How well do first-principles methods describe Pb8O5(AsO4)2 (C2/m)?

### Volume
| source | value | notes |
|---|---|---|
| r2SCAN meta-GGA | 18.09 Å³/atom | calculated |
| experiment | 17.71 Å³/atom | diffraction |